Computed values

Calculations on the (100) monoclinic Cu5Ni2 surface [C2/m, #12] (film thickness 4.1 Å) with DFT-PBE yield an E_vac − E_F of 4.33 eV.
Calculations on the (010) orthorhombic NiPtSi2 surface [Pmc2_1, #26] (film thickness 5.9 Å) with DFT (LDA) yield an E_vac − E_F of 5.05 eV.
Calculations on a sheet of TaWSe4 with DFT-PBEsol yield an E_vac − E_F of 5.36 eV.
With DFT (r2SCAN), we obtain for the (110) monoclinic Si4VW surface [C2/m, #12] (film thickness 11.7 Å) an E_vac − E_F of 5.03 eV.
Calculations on the (010) surface of Pt2GeSi [P21/m] (5.5 Å film) with DFT (LDA) yield an E_vac − E_F of 5.04 eV.
With DFT-PBE, we obtain for the (100) tetragonal Ag2NiSn surface [P4/nmm, #129] (film thickness 8.3 Å) an E_vac − E_F of 4.42 eV.
Calculations on the (10-10) rhombohedral AlNi surface [R-3m, #166] (film thickness 4.7 Å) with DFT-PBE yield an E_vac − E_F of 4.30 eV. Experiment gives AlNi (CsCl structure (B2), Pm-3m) a work function of 4.81 eV ((110) face, photoemission low-energy cutoff).
With DFT-PBEsol, we obtain for the (100) monoclinic Mg3O5Zn2 surface [C2/m, #12] (film thickness 12.9 Å) an E_vac − E_F of 5.13 eV.
With DFT-PBE, we obtain for the I_Te defect (6-fold site) in a sheet of AlInSTe2 (x_I = 12.5%) (remark: doubtful) an E_vac − E_F of 5.24 eV.
With DFT (LDA), we obtain for the (11-20) rhombohedral C2Ge3Si3Sn2 surface [R3m, #160] (film thickness 7.5 Å) an E_vac − E_F of 4.66 eV.
With DFT-PBE, we obtain for the (100) orthorhombic GeNiPtSi surface [Pmn2_1, #31] (film thickness 5.3 Å) an E_vac − E_F of 4.64 eV.
With DFT-PBE, we obtain for the (100) orthorhombic AlLa2PtSi2 surface [Imm2, #44] (film thickness 6.4 Å) an E_vac − E_F of 3.70 eV.
With RPBE, we obtain for the I_S defect in a sheet of S2Ta (sublattice concentration 1/24) (remark: doubtful) an E_vac − E_F of 5.77 eV.
With RPBE, we obtain for the (010) orthorhombic Si2TiZr surface [Pmc2_1, #26] (film thickness 15.5 Å) an E_vac − E_F of 3.63 eV.
With DFT (r2SCAN), we obtain for the (100) MnP-type NiSi surface [Pnma, #62] (film thickness 12.7 Å) an E_vac − E_F of 4.89 eV. Measurements on NiSi (Pnma) find a work function of 4.82 eV.
Calculations on the (110) NTi surface (film thickness 7.5 Å) with DFT-PBE yield an E_vac − E_F of 3.05 eV. When NTi (Fm-3m) is measured, the work function is 3.9 eV (device electrode).
Calculations on the (11-20) rhombohedral FePd surface [R-3m, #166] (film thickness 8.0 Å) with DFT-PBE yield an E_vac − E_F of 4.20 eV.
Calculations on a two-dimensional crystal of monoclinic MoS4Ta [Pm, #6] (1-layer) with DFT (LDA) yield an E_vac − E_F of 6.18 eV.
With PBE+D4, we obtain for the (11-20) surface of HgIn [R-3m] (11.1 Å film) an E_vac − E_F of 3.81 eV.
Calculations on the (100) monoclinic Al3As6GaIn2 surface [C2/m, #12] (film thickness 6.8 Å) with vdW-DF yield an E_vac − E_F of 3.92 eV.
With PBE+D3(BJ), we obtain for a two-dimensional crystal of 1T-Se2Ti (layer count 3) an E_vac − E_F of 5.34 eV.
Calculations on the (100) surface of NbSiAs [P4/nmm] (5.2 Å film) with DFT (r2SCAN) yield an E_vac − E_F of 4.59 eV.
With PW91, we obtain for the (110) rock-salt InSe surface (film thickness 4.2 Å) an E_vac − E_F of 4.93 eV. In experiments on InSe (R3m), the work function is 4.5 eV ((001) face, XPS secondary-electron cutoff).
Calculations on the (11-20) trigonal CGe3 surface [P3m1, #156] (film thickness 5.4 Å) with DFT-PBEsol yield an E_vac − E_F of 4.73 eV.